First-principles data

Ba1 Te5 Yb4 (R-3m) by r2SCAN+rVV10 => bulk elastic modulus 42 GPa
BiB<sub>3</sub>O<sub>6</sub> (BIBO) (C2) by r2SCAN+rVV10 => bulk elastic modulus 55 GPa [observed: bulk modulus = 38 GPa (high-pressure powder XRD)]
Ca2 Li2 Mg1 Sn2 Te6 (R-3m) by r2SCAN+rVV10 => bulk elastic modulus 41 GPa
Al1 Cu1 P4 Sn2 (Pmn2<sub>1</sub>) by r2SCAN+rVV10 => bulk elastic modulus 83 GPa
Hf1 N3 Th1 Y1 (P3m1) by DFT (r2SCAN) => bulk elastic modulus 201 GPa
Ag10 Te1 (P4/nmm) by r2SCAN+rVV10 => bulk elastic modulus 97 GPa
S1 Se1 Ti1 (P2<sub>1</sub>/m) by r2SCAN+rVV10 => bulk elastic modulus 37 GPa
Al3 Co9 Ti4 (Pm-3m) by DFT (r2SCAN) => bulk elastic modulus 172 GPa
Be1 La1 Mg1 N4 P1 (P3<sub>1</sub>) by DFT (r2SCAN) => bulk elastic modulus 169 GPa
CsCuAu4 (Cmmm) by DFT (r2SCAN) => bulk elastic modulus 72 GPa
Cu2 H1 O3 S1 Se1 Y2 (R-3m) by r2SCAN+rVV10 => bulk elastic modulus 86 GPa
half-Heusler NbCoGe by DFT (PBEsol) => bulk elastic modulus 198 GPa
CdCl<sub>2</sub> (cadmium dichloride) (R-3m) by r2SCAN+rVV10 => bulk elastic modulus 24 GPa
Ga4 Re24 Zr1 (I-43m) by DFT (r2SCAN) => bulk elastic modulus 321 GPa
Li2 N4 Zr3 (P3m1) by DFT (r2SCAN) => bulk elastic modulus 132 GPa
Ag1 B2 O6 Sr2 (C2/m) by DFT (r2SCAN) => bulk elastic modulus 80 GPa